Computed values

formula & space group & system & method & remark & result & experiment \\
\hline
LuCuS$_2$(11$\bar{2}$0) surface & #156 & film thickness 7.6 Å & PBEsol & - & average nearest-neighbor distance ⟨d$_{NN}$⟩ 2.317 Å; distance between the top and bottom atomic planes of the slab 6.131 Å; minimum nearest-neighbour distance 2.209 Å & - \\
HfWN$_2$ & #187 & - & SevenNet-l3i5 (machine-learned potential) & doubtful: it relaxed to a cell whose proportions differ from the given one's by over 8% & E$_f$ -0.86 eV/atom & - \\
Sr$_2$HfZrO$_6$ & #87 & - & PBE & doubtful & directionally averaged hole effective mass (harmonic mean) 2.599 m0 & - \\
B1 cadmium sulfide & - & - & PBEsol & - & lattice parameter a 5.391 Å & a = 5.464 Å (powder) \\
CaMnSi & #129 & Al on the Si site (Al$_{Si}$), Al doping level: 12.5% & PBEsol & - & lattice parameter a 3.930 Å; unit cell dimension c 7.544 Å; average distance from the impurity site to the 4 nearest atoms 2.469 Å; relative variation of the volume per atom 1.431 % & - \\
zeta-Nb$_4$C$_3$ & - & neutral C-site vacancy (V$_{C}$) (site 2 of 2), Nb-rich limit, 28-atom supercell & PET-OMat-S (machine-learned potential) & - & defect formation energy -0.63 eV & - \\
ordered In$_{0.875}$Ga$_{0.125}$N & #156 & - & PBEsol & - & calculated HOMO-LUMO energy gap ΔE$_{HL}$ 0.000 eV & - \\
MgZn4SeTe4 & Imm2 & (100) surface, 4.4 Å film & PBE & - & electron affinity 3.58 eV & - \\
Sn$_3$GeTe$_2$Se$_2$ & #8 & - & PBEsol & - & mass per unit volume 6.254 g/cm^3; average nearest-neighbor distance ⟨d$_{NN}$⟩ 2.839 Å; lattice parameter a 8.554 Å; b-axis lattice constant 8.514 Å; unit cell dimension c 6.139 Å; conventional unit cell angle β 90.21 ° & - \\
Mo4S5SeTe2 & Cm & sheet, 1 layer & PBE0@PBE & - & calculated minimum direct band gap 2.597 eV & - \\
germanium phosphide & #12 & - & MACE-MPA-0+D3(BJ) (machine-learned potential) & - & cell volume per atom 20.7 Å³/atom & volume 20.75 Å³/atom (90 K, diffraction) \\
dicopper tin trisulfide(010) surface & #9 & film thickness 5.8 Å & PW91 & - & electron affinity 4.81 eV & - \\
Tl$_3$Al$_2$GaSe$_5$Te & #8 & - & r2SCAN+D4 & - & cell volume per atom 29.0 Å³/atom & - \\
nickel monosilicide & - & slab cut parallel to the (001) plane, ~11 Å thick, outermost Ni replaced by Pt & PBE & - & DOS within ~0.2 eV of E$_F$ 0.325 states/eV per atom & - \\
NbMoAs$_4$ & #1 & - & optB88-vdW & - & DOS within ~0.4 eV of E$_F$ 0.421 states/eV per atom & - \\
Al$_4$PAs$_2$Sb & #25 & - & PBE & - & cell volume per atom 24.3 Å³/atom & - \\
Ni$_2$HfTiO$_6$ & #146 & Au on the Ni site (Au$_{Ni}$) (site 1 of 2), 1 out of 8 & BLYP & doubtful: it includes the strain energy of another functional's geometry & substitution energy 3.36 eV & - \\
fergusonite yttrium niobate & - & neutral O-site vacancy (V$_{O}$) (4-fold site), calculated in a cell of 24 atoms & r2SCAN & - & maximum atomic displacement in the host lattice 0.094 Å & - \\
W$_2$MoN$_3$ & #187 & neutral B at an interstitial site (B$_{i}$), biaxially strained by +2% in the (0001) plane, cell of 24 atoms & PBEsol & - & DOS within ~0.4 eV of E$_F$ 0.393 states/eV per atom & - \\
Y3In2N5 & R-3m & (11-20) surface, 3.4 Å film & HSE06 & - & calculated band gap 1.38 eV & - \\
orthorhombic iron tetraboride(010) surface & - & film thickness 13.2 Å & r2SCAN+rVV10 & - & E$_{vac}$ − E$_F$ 5.82 eV & - \\
alpha-molybdenum ditelluride & - & 2D slab, 3-layer & PBEsol & - & ionization potential (IP) 4.84 eV & MoTe2 (P63/mmc): ionisation energy 4.9 eV ((0001) face, photoemission) \\
HgCd$_2$S$_2$Se(11$\bar{2}$0) surface & #156 & film thickness 4.3 Å & r2SCAN & - & electron affinity 3.98 eV & - \\
Al2NAs & P3m1 & - & PBE+D3(BJ) & - & calculated band gap 0.00 eV & - \\